In experiments on MnPd3 (I4/mmm), the volume is 14.83 Å³/atom (diffraction). revTPSS gives L12 MnPd3 (Pm-3m) an average volume per atom of 14.4 Å³/atom.